Simulation summary

formula & space group & case & measured & theory & remark & result \\
\hline
zinc blende BeTe & - & - & refractive index 2.65 (at 589 nm) & HSEsol & of the electrons alone, at long wavelengths & real part of the refractive index 2.62; refractive index anisotropy (Δn) 0.000 \\
YVO4 & I41/amd & - & - & DFT-HSE06 & - & ε_inf 3.74 \\
YNiSb & F-43m & on the r2SCAN structure & - & GLLB-SC & - & calculated smallest direct band-gap energy Eg,dir 1.25 eV \\
vacancy-ordered double perovskite Rb₂SnBr₆ & Fm-3m & - & - & DFT-PBEsol & - & calculated smallest direct band-gap energy Eg,dir 1.15 eV \\
CdTe & - & - & highest zone-centre phonon 141 cm⁻¹ (Raman scattering) & LAK & without LO-TO splitting & top zone-centre optical mode 130 cm⁻¹ \\
ErSi₂ & P6/mmm & - & - & DFT-PBE & - & formation energy per atom -0.5 eV atom⁻¹ \\
InI & Cmcm & - & volume 37.20 Å³/atom (diffraction) & SCAN & - & atomic volume 38 Å^3/atom \\
PbF2 & Fm-3m & - & a = 5.94 Å & DFT-r2SCAN & - & unit-cell edge length a 5.921 Å \\
layered perovskite Sr2RuO4 & I4/mmm & - & - & PBE0 & - & local spin moment on Ru 1.03 Bohr magnetons \\
NaCl-type GdN & - & - & formation enthalpy -331 kJ/mol, or -1.72 eV/atom (rock salt) & DFT-r2SCAN & - & formation energy per atom -1.8 eV atom⁻¹ \\
ScAg₂ & I4/mmm & - & - & PET-OMATPES (a learned potential that was trained on r2SCAN), at its own relaxed structure and not DFT's & - & atomic volume 19 Å^3/atom \\
ZrSiO4 & I41/amd & - & shear modulus 108.92 GPa (zircon, single crystal, 298 K, Hill average from single-crystal elastic constants, ultrasonic pulse), Young's modulus 195 GPa (zircon, 298 K), Poisson's ratio 0.25 (zircon, 298 K), C11 423.7 GPa (zircon, single crystal, nonmetamict), C12 69.7 GPa (zircon, single crystal, 298 K, nonmetamict), C13 154 GPa (zircon) & vdW-DF-cx & - & orientation-averaged shear modulus G 102 GPa; E_iso 265 GPa; Poisson's ratio of a randomly oriented polycrystal 0.299; C11 408 GPa; C12 66.9 GPa; C13 148 GPa \\